Formula, Symmetry, System, Functional, Remark, Result, expt.
OsCoSi4, Cmce, -, DFT (PBE), -, volume 13.8 Å³ per atom, -
Pb3NSb, Pm-3m, -, DFT (PBEsol), without LO-TO splitting, highest zone-center phonon 75 cm⁻¹, -
HfTaMoC3, C2/c, -, DFT (PBE), -, volume 11.3 Å³ per atom, -
trigonal C4Hf3Si2W3, P3m1, same cell size and shape as Hf3W3Al2C4, DFT (PBE), -, density of states within about 0.4 eV of the Fermi level 0.457 states/eV per atom, -
C15 LaMg2, Fd-3m, -, DFT (r2SCAN), -, formation energy -0.16 eV per atom, -
rock-salt TiC, Fm-3m, -, DFT (PBEsol), without LO-TO splitting, highest zone-center phonon 539 cm⁻¹, -
wurtzite MgS, P63mc, -, PBE0@PBE, -, theoretical band gap 5.07 eV, -
alpha-CTa2, P-3m1, ε_biax = -1% in the (0001) plane, PET-MAD-S 1.6 (machine-learned potential), without LO-TO splitting, highest zone-center phonon 614 cm⁻¹, -
monoclinic Hg3Se8Zn5, Pm, -, Stillinger-Weber (force field), -, volume 24.6 Å³ per atom, -
NTi, -, -, DFT (r2SCAN), -, density 5.392 g/cm³; mean distance to the nearest neighbour 2.120 Å; lattice constant a 4.240 Å; mean distance from the Ti site to its 6 nearest neighbours 2.120 Å, "density = 5.4 g/cm³ (cubic (fcc)), a = 4.235 Å (powder X-ray diffraction)"
TaW2Cr2, I4/mmm, -, MACE-MPA-0 (machine-learned potential), -, lowest optical phonon at the zone centre (negative if imaginary) 89.65 cm⁻¹, -
rhombohedral AlGaO3, R-3, ε_biax = -1.5% in the (0001) plane, DFT-LDA, -, theoretical smallest direct gap 4.413 eV, "AlGaO3 (alloy, R-3c): band gap = 6.45 eV (film, XPS energy-loss onset)"
trigonal LaS3Y, P3m1, -, DFT (PBE), -, lowest optical phonon at the zone centre (negative if imaginary) 78.19 cm⁻¹; mean electronic relative permittivity 6.944, -
tetragonal CoFeNi2Si8, P4mm, -, DFT (PBE), -, density 4.845 g/cm³; mean distance to the nearest neighbour 2.307 Å; lattice constant a 3.801 Å; lattice constant c 10.84 Å; mean distance from the Fe site to its 8 nearest neighbours 2.318 Å, -
B2NAs, P-6m2, -, rev-vdW-DF2, -, density 3.383 g/cm³; mean distance to the nearest neighbour 1.766 Å; lattice constant a 3.059 Å; mean distance from the As site to its 3 nearest neighbours 1.766 Å, -
tetragonal I2Mg4NSb, I-4m2, -, MS2, doubtful: it includes the strain energy of another functional's geometry, formation energy -0.48 eV per atom, -
GeMgO4Sn2, -, "freestanding sheet, uniaxial strain εxx = +0.8%, x ∥ shortest lattice vector", DFT (PBEsol), doubtful, electron effective mass 1.84 electron masses, -
triclinic Hf2O8SnZr, P1, uniaxially strained by +1.6% along [001], HSE06@PBE, -, theoretical smallest direct gap 5.382 eV, -
Sn3ZnO4, R3m, -, MACE-MPA-0 (machine-learned potential), doubtful: it includes the strain energy of another functional's geometry, formation energy -1.28 eV per atom, -
trigonal Br2NNa4P, P3m1, -, DFT (PBE), -, volume 23.5 Å³ per atom, -
Pd3IrPt2Ge3, Pm, -, DFT (PBE), -, density of states within about 0.2 eV of the Fermi level 0.313 states/eV per atom, -
MoSe4W, -, freestanding sheet, WC, doubtful, electron effective mass 0.49 electron masses, -
TiPtSi2, Pmmm, -2.4% uniaxial strain along [010], DFT (PBEsol), -, "density of states within about 0.4 eV of the Fermi level 0.550 states/eV per atom; energy relative to the unstrained cell 0.658 meV/atom; uniaxial stress, positive in tension -0.515 GPa", -
orthorhombic OSn, Pmn21, [001]–[100] shear strain: +1.5%, r²SCAN+D3(BJ), -, theoretical band gap 1.58 eV, unstrained OSn (P4/nmm): band gap = 0.7 eV
tetragonal Au3In4Sn, P4mm, -, PBE+D3(BJ), -, density of states within about 0.2 eV of the Fermi level 0.428 states/eV per atom, -
Heusler Rh2CuSn, Fm-3m, -, DFT (PBE), -, volume 15.0 Å³ per atom, volume = 14.51 Å³/atom (diffraction)
hexagonal CuO2Sc, P-6m2, under an applied pressure of 7.5 GPa, PET-OMat-S+D3(BJ) (machine-learned potential), -, volume 11.6 Å³ per atom, "CuO2Sc (P63/mmc) at ambient pressure: volume = 12.79 Å³/atom (300 K, diffraction)"
orthorhombic AsBrSn2, Amm2, under an applied pressure of 1.5 GPa, rVV10, -, theoretical band gap 0.00 eV, -
spinel N4Zr3, -, -, DFT (PBEsol), -, shear modulus (Hill average) 84.21 GPa; Young's modulus (Hill average) 223.7 GPa; elastic constant C11 298.4 GPa; elastic constant C44 104.3 GPa; transverse speed of sound in a polycrystal 3.799 km/s, "N4Zr3 (Pnma): Young's modulus = 171.5 GPa (film, mean of five paired hardness and modulus readings)"
orthorhombic C3Si2Sn, Imm2, -, DFT (PBE), -, density of states within about 0.2 eV of the Fermi level 0.254 states/eV per atom, -
alpha-N4Si3, -, -, DFT (PBEsol), -, theoretical band gap 4.54 eV, "optical gap = 5.6 eV (powder, diffuse reflectance edge)"
monoclinic Al2Ga2PSb3, Pm, -, DFT (PBEsol), -, lowest optical phonon at the zone centre (negative if imaginary) 38.14 cm⁻¹, -